First-principles data

GeSi2O6 [C222, #21] / DFT (r2SCAN) / mean electron mass 0.54 electron masses
Li2Ca2Mg2O5 [P-3m1, #164] / HSE06@PBE / calculated smallest direct gap 6.048 eV
LaPd2Ge2 [I4/mmm, #139] / DFT (r2SCAN) / density of states within about 0.2 eV of the Fermi level 0.517 states/eV per atom
Sr2Ag5Zn5 [P6mm], +1.5% biaxial strain in the (0001) plane / DFT (PBE) / volume 21.1 Å³ per atom
Ti2VC2N [I4mm] / PET-OMat-S (machine-learned potential) / volume 9.6 Å³ per atom
AlBN2 [P3m1, #156] / SevenNet-l3i5 (machine-learned potential) / volume 8.3 Å³ per atom
AgCuAu2Sn2 [Cmcm], +1.2% biaxial strain in the (001) plane / PET-OMat-S (machine-learned potential) / energy relative to the unstrained cell 1.898 meV/atom / mean in-plane stress, positive in tension 1.246 GPa
Ru4IrCu3Al6 [Amm2, #38], (001) biaxial strain, ε = +0.5% / PET-MAD-S 1.6 (machine-learned potential) / energy relative to the unstrained cell 0.704 meV/atom / mean in-plane stress, positive in tension 1.748 GPa
HfMoN2 [P-3m1] / DFT (PBEsol) (remark: doubtful) / density of states within about 0.2 eV of the Fermi level 0.280 states/eV per atom
Lu2Sc2Si3 [P-6m2, #187], at 2 GPa / MACE-MPA-0 (machine-learned potential) / volume 24.5 Å³ per atom
In2SeS, 2D form, both in-plane lattice constants changed by -1% / SevenNet-0 (machine-learned potential) / lowest optical phonon at the zone centre (negative if imaginary) 26.57 cm⁻¹
Sn4GeSeTe4 [R3m, #160], (0001) biaxial strain, ε = -1.2% / DFT (PBEsol) / strain normal to the (0001) plane 1.321 %
Sb2SSeI2 [P2_1/m, #11], uniaxial strain ∥ [001]: -2.4% / PET-MAD-S 1.6+D3(BJ) (machine-learned potential) / energy relative to the unstrained cell 1.147 meV/atom / uniaxial stress, positive in tension -0.515 GPa
HfZrO4 [I41/a], -1.2% uniaxial strain along [001] / DFT (PBEsol) / mean transverse strain 0.136 %
ZrAl3-type Pd3Mg / DFT (PBE) / calculated band gap 0.00 eV
In2Al2As3P [R3m] / DFT (r2SCAN) / calculated band gap 1.28 eV
AgGaO2 [P3m1] / r²SCAN+D4 / volume 13.1 Å³ per atom [experiment: AgGaO2 (Pna21): volume 13.59 Å³/atom (293 K, diffraction)]
B1 InP / DFT (r2SCAN) / density of states within about 0.2 eV of the Fermi level 0.492 states/eV per atom
HfCoNiSi2 [P42/mmc] / DFT (r2SCAN) (remark: doubtful: it includes the strain energy of another functional's geometry) / energy relative to the P4/nmm order 4.594 meV/atom
GaIn2N3 [Cmcm, #63] / hybrid DFT (HSE06) / calculated smallest direct gap 1.246 eV
GaB2P3 [I-4m2] / MS2 / energy of formation -0.28 eV per atom
W3MoSe8 [Pmm2] / DFT (PBE) (remark: doubtful) / mean electron mass 0.72 electron masses
AgCu2Ga [F-43m, #216], cell parameters taken from AgCu2Al / PW91 / calculated band gap 0.00 eV
Cu3Au [Pm-3m], on the lattice of Ag3Au / DFT (PBEsol) (remark: doubtful) / mean Fermi velocity 8.174 10⁵ m/s
Sn2Cd4Se3Te3 [P3m1, #156] / HSE06@PBE / calculated band gap 1.00 eV
KScO2 [R-3m] / RPBE / volume 14.5 Å³ per atom
SrPbTi2O6 [I-42m, #121], at 4 GPa / DFT (PBEsol) / volume 11.7 Å³ per atom
Zr2CN [P4/mmm, #123], (100) biaxial strain, ε = +3% / PBEsol+SOC / density of states within about 0.2 eV of the Fermi level 0.267 states/eV per atom / mean Fermi velocity 7.738 10⁵ m/s
InGaAl2N4 [I-4, #82], uniaxial strain ∥ [100]: +1.2% / r²SCAN+D3(BJ)-ATM / volume 11.7 Å³ per atom
ZnCd2WN4 [Pc, #7], (001) biaxial strain, ε = -0.75% / PBE0@PBE / calculated band gap 3.26 eV
In2AlAs2Sb [P3m1], at 4 GPa / DFT (PBEsol) (remark: without LO-TO splitting) / top optical phonon 361 cm⁻¹
NbSnS2Se2 [P3m1, #156] / LDA (VWN) / density of states within about 0.2 eV of the Fermi level 0.419 states/eV per atom